Computed values

Formula & Space group & Case & Method & Remark & Result & measured \\
\hline
cubic zirconia & Fm-3m, No. 225 & - & PBEsol & - & directionally averaged hole effective mass (harmonic mean) 0.703 m₀ & - \\
BaGaGeH & P3m1 & - & PBE+D3 & - & volume 21.7 Å3/atom & - \\
Al7CCl12 & R-3, No. 148 & - & PET-MAD-S 1.6 (machine-learned potential) & - & C11 48.55 GPa; C12 44.25 GPa; C13 24.55 GPa; C33 75.42 GPa; C44 -1.09 GPa & - \\
ScBa2BiO6 & P4/mmm, No. 123 & +1.5% isotropic strain within the (001) plane & PBEsol & - & volume 15.2 Å3/atom & - \\
InN & P63/mmc & - & LDA & - & B0 174 GPa & InN (wurtzite, P63mc): bulk modulus = 125 GPa (X-ray diffraction) \\
Mo7CrN8 & P3m1, No. 156 & +1.2% isotropic strain within the (0001) plane & PBEsol & - & cell length a 5.721 Å; unit-cell edge length c 5.526 Å; density ρ 8.861 g/cm³; mean NN distance 2.105 Å; minimum first-shell coordination distance d_min of Cr 2.041 Å; maximum distance from Cr to its first-shell neighbors 2.185 Å & - \\
ordered PbCdS1.75Se0.25 & Cm, No. 8 & ε = +2.4% along [001], all other strain components zero & PBEsol & - & E(ε) − E(0) 1.223 meV/atom; longitudinal stress in uniaxial tension (+) or compression (−) 0.707 GPa & - \\
ZrTaTi6Si8 & Pmm2 & at 12 GPa & MACE-MPA-0 (machine-learned potential) & - & volume 13.9 Å3/atom & - \\
Hf3C2 & P63/mmc & on the lattice of Ti3C2 & PBE & - & mean NN distance 2.140 Å; mean first-shell distance ⟨R⟩ for the Hf site 2.169 Å & - \\
B20 RuGe & P213 & -2% biaxial strain in the (111) plane & HSE06 & doubtful: the step to a band edge, which was taken from another method's bands, may not hold here & calculated energy band gap 0.50 eV & unstrained RuGe (B20 cubic, P213): band gap = 0.15 eV (ceramic, electrical resistivity) \\
Ca2TiCrO6 & P4/mmm, No. 123 & - & PBEsol & - & net spin moment 0.20 μB per atom & - \\
ordered PbSe0.5Te0.5 & P4mm, No. 99 & uniaxial strain ε = +1% along [001] & HSE06@PBE & - & calculated energy band gap 0.81 eV & unstrained PbSe0.5Te0.5 (alloy, Fm-3m): band gap = 0.3 eV (300 K, optical gap) \\